Calculated properties

We ran PBEsol on tetragonal PbHgS2 [#115] and found that its volume per atom is 29.8 Å3/atom. We ran TM on rhombohedral NbSeSH [#160] (-4.5% uniaxial deformation along [11-20], cell otherwise fixed) (remark: doubtful) and found that its electron band mass is 0.61 mₑ. We ran HSE06 on tetragonal WZr4 [#87] and found that its enthalpy of formation is 0.11 eV atom⁻¹. We ran PET-OMAD-S (machine-learned potential) on rhombohedral barium hexafluoronickelate(IV) (BaNiF6) [#166] and found that its volume per atom is 13.4 Å3/atom. When PdPt4 [C2/m] is calculated with OFR2, the N(E) within ~0.2 eV of EF is 1.837 states/eV per atom. Measurements on unstrained Sn3Np (Pm-3m) find a volume of 24.77 Å³/atom (diffraction). When cubic Sn3Np [#221] ((001) in-plane biaxial strain of +4.5%) is calculated with PET-OMat-S (machine-learned potential), the volume per atom is 26.2 Å3/atom. When tetragonal Al2MnV [#123] is calculated with HSE06 (remark: doubtful), the enthalpy of formation is -0.23 eV atom⁻¹. We ran PBEsol+SOC on tetragonal CdCo2Fe [#123] and found that its theoretical E_gap is 0.00 eV. When tetragonal Zn4FeZr5 [#123] is calculated with LDA, the enthalpy of formation is -0.30 eV atom⁻¹. We ran MACE-MPA-0 (machine-learned potential) on tetragonal W5Ta4 [#139] and found that its softest optical mode frequency at q = 0 (negative if unstable) is 104.2 cm-1. We ran r2SCAN+D3(BJ)-ATM on triclinic SiH3F2NOS [#2] (at a pressure of 0.5 GPa) and found that its volume per atom is 12.7 Å3/atom. When orthorhombic Ti2HfN [#65] is calculated with SevenNet-l3i5 (machine-learned potential), the Voigt–Reuss–Hill shear modulus is 41.72 GPa, the VRH-averaged elastic modulus E is 111.6 GPa, the Poisson's ratio from the Hill-averaged bulk and shear moduli is 0.338, the polycrystalline longitudinal elastic wave velocity vl is 4.619 km/s, the transverse elastic wave velocity in the polycrystal is 2.288 km/s and the θD^el is 309.9 K. When rhombohedral TaLi7O6 [#146] ((10-10) in-plane biaxial strain of +0.5%) is calculated with HSE06, the theoretical minimum direct energy gap is 6.351 eV, the directional harmonic mean hole mass ⟨1/mh*⟩⁻¹ is 1.151 mₑ, the elastic strain energy is 0.191 meV per atom and the mean in-plane stress σ∥ (positive = tensile) is 1.013 GPa. We ran r2SCAN on Sc4SbTe2Se [I4/mmm] and found that its volume per atom is 24.4 Å3/atom. When tetragonal Ag4AuNi [#123] is calculated with PET-OMat-S (machine-learned potential), the softest optical mode frequency at q = 0 (negative if unstable) is 64.16 cm-1. When cubic AuCr2Se4 [#227] (parallel magnetic moments) is calculated with PBEsol, the volume per atom is 20.5 Å3/atom. We ran HSE06+D3(BJ) on Nb2Sn3S10 [C2/m] and found that its theoretical E_gap is 0.46 eV. We ran optB88-vdW on CsNa2AsO4 [I-42m] and found that its enthalpy of formation is -1.83 eV atom⁻¹. When monoclinic Mo5Ta2 [#12] is calculated with r2SCAN, the θD^el is 396.2 K. We ran PBEsol+D3(BJ) on trigonal Rb2Sn2PBi [#156] and found that its volume per atom is 33.2 Å3/atom. We ran r2SCAN on orthorhombic FeSc3O6 [#36] (remark: not the ground state) and found that its mass per unit volume is 4.269 g/cc, its ⟨dNN⟩ is 1.974 Å, its cell parameter a is 8.302 Å, its lattice parameter b is 10.41 Å, its c-axis lattice parameter is 5.158 Å and its Sc-site bond length averaged over the 7 nearest neighbours is 2.200 Å. When orthorhombic tridymite (silica) [#20] (+2% axial strain in the [100] direction) is calculated with MS-B86bl, the elastic strain energy is 0.787 meV per atom and the applied uniaxial stress (σ > 0 for tension) is 1.206 GPa. When tetragonal IrPt9Mg2 [#123] is calculated with HSE06, the N(E) within ~0.4 eV of EF is 0.518 states/eV per atom and the spin polarisation of the electronic states near the Fermi level is -3.96 %. When Na2CdSiSe4 [I-42m] is calculated with PBEsol, the mass per unit volume is 3.767 g/cc, the ⟨dNN⟩ is 2.467 Å, the cell parameter a is 5.732 Å, the c-axis lattice parameter is 13.48 Å and the Na-site bond length averaged over the 4 nearest neighbours is 2.825 Å. When tetragonal Zn4AuAgPd6 [#139] is calculated with HSE06 (remark: doubtful: it includes the strain energy of another functional's geometry), the enthalpy of formation is -0.58 eV atom⁻¹. We ran optB88-vdW on orthorhombic Ir2Pd3RuSi3 [#38] and found that its theoretical E_gap is 0.00 eV. Experimentally, MnS (α, Fm-3m) has an ordered moment of 5 μB (for Mn, 4.2 K). We ran PBEsol on hexagonal manganese sulfide (MnS) [#194] and found that its N(E) within ~0.2 eV of EF is 0.382 states/eV per atom, its ⟨vF⟩ is 2.567 10⁵ m/s and its maximum local spin moment is 2.838 μ_B. When MnSe [P-3m1] (+2% biaxial strain in the (0001) plane, other dimensions held) is calculated with r2SCAN, the maximum local spin moment is 4.224 μ_B. When rhombohedral AgRhF6 [#148] is calculated with PBEsol, the magnetic moment per atom is 0.25 μ_B/atom. When orthorhombic SnNb3C [#63] is calculated with PET-OMat-S (machine-learned potential), the volume per atom is 16.5 Å3/atom. When cubic Zn4Pt4RhIr3Sc4 [#215] is calculated with LDA (VWN), the N(E) within ~0.4 eV of EF is 0.396 states/eV per atom. Experiment gives unstrained SiC (8-layer polytype, P63mc) a band gap of 2.8 eV (optical). We ran DD-RSH-CAM on 21H-silicon carbide ((0001) in-plane biaxial strain of -1.5%) and found that its theoretical E_gap is 2.71 eV.